DFT results

Compound & Symmetry & Case & Functional & Remark & Result & experimental value \\
\hline
Hg2 Mg1 N4 W1 & No. 121 & - & PBEsol & doubtful: the gap is so narrow that the bands may be inverted & CBM effective mass 0.36 m₀ & - \\
MnP-type WP & Pnma & +4.5% biaxial strain in the (001) plane & r²SCAN & - & longest W bond length in the first coordination shell 2.574 Å; ε$_⊥$ (normal to the (001) plane) -3.428 % & - \\
Bi1 Nb1 O6 Sr2 & No. 148 & on the lattice of Ba2BiNbO6 & PBEsol & without LO-TO splitting & highest phonon wavenumber at q = 0 (without LO–TO splitting) 687 1/cm & - \\
TiMo3Si2C6 & P3m1 & - & r²SCAN & - & D(E) averaged from about 0.4 eV below to about 0.4 eV above E$_F$ 0.417 states/eV per atom & - \\
zinc-blende AlP & F-43m & +3% shear strain between [110] and [001] & LDA & - & relative permittivity ε$_r$ (electronic contribution, averaged over directions) 8.432; directionally averaged long-wavelength refractive index 2.904 & unstrained AlP (zinc-blende, F-43m): electronic permittivity 7.5; unstrained AlP (zincblende, F-43m): refractive index 3 (at 500 nm) \\
Bi1 Sb1 Sr2 Zn1 & No. 36 & - & r²SCAN & - & mass per unit volume 5.742 g/cm³; average distance from each atom to its closest neighbor 3.036 Å; a-axis length 4.728 Å; cell length b 17.85 Å; c 7.833 Å; mean nearest-neighbour distance of Sb 2.858 Å & - \\
Co1 Zn5 & No. 155 & - & PBEsol & - & D(E) averaged from about 0.2 eV below to about 0.2 eV above E$_F$ 0.432 states/eV per atom & - \\
C4 Mn2 Mo1 Si1 & No. 156 & - & mBEEF & - & D(E) averaged from about 0.2 eV below to about 0.2 eV above E$_F$ 0.268 states/eV per atom; spin polarization near E$_F$ 55.92 %; largest single-site spin moment (m$_{max}$) 3.126 Bohr magnetons & - \\
WPtCu & P-6m2 & on the lattice of NbPtCu & SCAN+rVV10 & - & D(E) averaged from about 0.2 eV below to about 0.2 eV above E$_F$ 0.371 states/eV per atom; average band velocity magnitude at E$_F$ 6.202 10⁵ m/s & - \\
Ni2 Si2 Y1 & No. 139 & +2% biaxial strain in the (110) plane, other dimensions held & HSE06 & - & minimum optical phonon frequency ω$_{min}$ at the Γ point (imaginary modes negative) 119.6 1/cm & - \\
Ru1 Ti2 Zn1 & No. 123 & - & PET-OMAD-S (machine-learned potential) & without LO-TO splitting & highest phonon wavenumber at q = 0 (without LO–TO splitting) 295 1/cm & - \\
anti-CdI2-type Ti$_2$O & - & +2% uniaxial strain along [1-100], other dimensions held & r²SCAN & without LO-TO splitting & highest phonon wavenumber at q = 0 (without LO–TO splitting) 484 1/cm & - \\
In1 S3 Si1 & No. 12 & - & PET-MAD-S 1.6+D3(BJ) (machine-learned potential) & - & V/N 22 Å3/atom & - \\
Cd1 Na1 P1 & No. 216 & on the lattice of NaCdAs & HSE06 & - & theoretical band gap 0.5 eV & - \\
MgCeSn & I4/mmm & - & PBEsol & - & v$_t$ (polycrystal) 2.392 km/s; θ$_D$^el 265.9 K & - \\
In4 La1 Sc1 & No. 191 & - & SevenNet-0 (machine-learned potential) & - & elastic modulus C$_{44}$ 12.31 GPa; Poisson's ratio ν$_H$ in the Hill approximation 0.417; aggregate compressional wave velocity V$_P$ 2.967 km/s; v$_t$ (polycrystal) 1.117 km/s; θ$_D$^el 128.0 K & - \\
La1 Pd2 Sn1 & No. 166 & - & PBEsol & - & formation energy -0.8 eV atom⁻¹ & - \\
La2Ru3Fe & R-3m & - & r²SCAN & - & D(E) averaged from about 0.2 eV below to about 0.2 eV above E$_F$ 0.936 states/eV per atom; spin polarization near E$_F$ -20.99 %; largest single-site spin moment (m$_{max}$) 2.908 Bohr magnetons & - \\
yuanjiangite (AuSn) & - & - & vdW-DF2 & - & formation energy -0.1 eV atom⁻¹ & formation enthalpy -30.8 kJ/mol (solution calorimetry) \\
ordered Sn$_{0.5}$Si$_{1.5}$GeN$_4$ & No. 6 & - & HSE06 & - & compression modulus 202 GPa & - \\
ordered Ga$_{0.25}$Al$_{0.75}$Sb & No. 121 & - & PBEsol & - & V/N 29 Å3/atom & - \\
ordered Y$_3$ZnAl$_{0.5}$In$_{1.5}$ & No. 107 & - & LDA & doubtful: it includes the strain energy of another functional's geometry & energy of mixing ΔE$_{mix}$ (reference states: Y$_3$ZnAl$_2$ and Y$_3$ZnIn$_2$, both in space group P4/mmm) 5.069 meV/atom & - \\
Zr2HfNbSe8 & C2/m & -1% biaxial strain in the (100) plane & LDA & - & D(E) averaged from about 0.4 eV below to about 0.4 eV above E$_F$ 0.360 states/eV per atom & - \\
L10 VRh & - & - & PBEsol & - & minimum optical phonon frequency ω$_{min}$ at the Γ point (imaginary modes negative) 179.2 1/cm & - \\